GaIn2B5N8 (space group Pm, monoclinic) by DFT-PBEsol -> effective mass of electrons 0.48 mₑ
RhCo2Pt3 (space group P4/mmm, tetragonal) by DFT-PBE -> magnetic moment 0.80 μ_B/atom
ScGeSbTe3Se (space group Pm, monoclinic) by DFT-HSE06 (remark: doubtful: the step to a band edge, which was taken from another method's bands, may not hold here) -> theoretical energy gap 0.31 eV
ScInAl4N6 (space group Cm), Pb substituting for Al (site 2 of 2), 1 in 12 by revPBE -> net spin magnetization integrated over the cell 0.926 μ_B, largest single-site spin moment (m_max) 0.138 μ_B
3C-silicon carbide by r²SCAN+D3(BJ) -> theoretical minimum direct band gap 5.082 eV [experiment: smallest direct gap = 6.0 eV (3C, 298 K)]
(100) NiPtGeSi surface (space group Pmn21, orthorhombic), 7.1 Å thick film by DFT-PBEsol -> DOS within ~0.2 eV of E_F 0.420 states/eV per atom
NbSi2 (niobium disilicide) (space group P3112, trigonal), substitutional zirconium impurity at the niobium site (ZrNb), substitution level 1/9 by DFT (LDA) -> DOS within ~0.4 eV of E_F 0.303 states/eV per atom
(11-20) Sn2Si3C2Ge3 surface (space group R3m, rhombohedral), 5.6 Å thick film by DFT-r2SCAN -> WF 4.80 eV
epsilon-GaTe (space group P-6m2), sheet, 2 layers by HSE06@PBE -> theoretical energy gap 1.36 eV [experiment: GaTe (C2/m): band gap = 1.67 eV (nanostructure, 4 layers, room-temperature photoluminescence peak)]
Zn2SO (space group P4/mmm, tetragonal) by DFT-PBEsol -> mass density 5.772 g cm⁻³, mean distance to the closest neighbouring atom 2.293 angstrom, mean O–neighbor distance (6 nearest neighbors) 2.343 angstrom, mean S–neighbor distance (6 nearest neighbors) 2.343 angstrom
TiN (titanium nitride), substitutional oxygen impurity at the nitrogen site (ON), substitution level 1/16 by DFT-r2SCAN (remark: doubtful) -> ΔE_sub -1.66 eV
MgCd (space group Pmma), (110) surface, 4.1 Å film by DFT-PBE -> WF 3.61 eV
CaN2 (calcium diazenide) (space group I4/mmm, tetragonal), (100)-oriented surface, 3.5 Å thick film by DFT-r2SCAN -> mean distance to the closest neighbouring atom 1.623 angstrom, vertical distance between the film's topmost and bottommost nuclei 1.896 angstrom, minimum nearest-neighbour distance 1.239 angstrom
Sn2S3Se (space group Cm) by r²SCAN+rVV10 -> volume per atom 23.9 Å³/atom
(110) Si3C2Ge surface (space group C2221, orthorhombic), 13.6 Å thick film by DFT-PBEsol -> theoretical energy gap 0.52 eV
Cs4NF (space group C2/m, monoclinic) by DFT-PBE -> minimum nearest-neighbour distance 2.854 angstrom